{"formula": "rhombohedral BePbAs₂", "sg": "R3m", "case": "uniaxial strain ε = -1.2% along [11-20]", "xc": "PBE", "c [Å]": 20.33, "density [g cm⁻³]": 6.342, "average nearest-neighbor distance ⟨dNN⟩ [Å]": 2.425, "minimum first-shell coordination distance d_min of Be [Å]": 2.315, "longest Be–X distance (X = first-shell neighbor) [Å]": 2.369, "average lateral strain [%]": 0.272}
{"formula": "BaCaSn2O6", "sg": "Pm", "xc": "PBEsol", "formation energy from the elements [eV/atom]": -2.24}
{"formula": "tetragonal BaPbSn₂O₆", "sg": "P4/mmm", "xc": "r2SCAN", "formation energy from the elements [eV/atom]": -2.04}
{"formula": "orthorhombic bismuth antimonate (BiSbO₄)", "sg": "Cmmm", "xc": "PBE", "CBM effective mass [m_0]": 0.37}
{"formula": "Pb3Ge5", "sg": "C222", "xc": "r2SCAN", "density of states within about 0.2 eV of the Fermi energy [states/eV per atom]": 0.459}
{"formula": "monoclinic Na₃Y₃Se₅S", "sg": "Cm", "case": "at 1 GPa", "xc": "optB88-vdW", "calculated bandgap energy [eV]": 1.88}
{"formula": "spinel MgRh2O4", "sg": "Fd-3m", "xc": "HSE06@PBE", "calculated bandgap energy [eV]": 2.99}
{"formula": "trigonal Cd₂PCl", "sg": "P3m1", "xc": "LDA", "average volume per atom [Å³ per atom]": 26.4}
{"formula": "B2 nickel monoaluminide", "sg": "Pm-3m", "xc": "revPBE", "density of states within about 0.2 eV of the Fermi energy [states/eV per atom]": 0.435, "mean magnitude of the group velocity on the Fermi surface [10⁵ m/s]": 7.125}
{"formula": "ilmenite-type zinc tin trioxide", "sg": "R-3", "xc": "HSE06@PBE", "calculated bandgap energy [eV]": 2.98, "lab value": "optical gap = 3.7 eV (at an unstated temperature, by optical absorption)"}
{"formula": "orthorhombic ordered W₀.₇₅Mo₀.₂₅Se₂", "sg": "Pmm2", "case": "under biaxial strain of +3% in the (010) plane", "xc": "optB88-vdW", "reciprocal of the direction-averaged inverse hole effective mass [m_0]": 0.757}
{"formula": "Pb2FeTaO6", "sg": "Fm-3m", "case": "spins alternating (111) planes", "xc": "r2SCAN", "density [g cm⁻³]": 9.698, "average nearest-neighbor distance ⟨dNN⟩ [Å]": 2.156}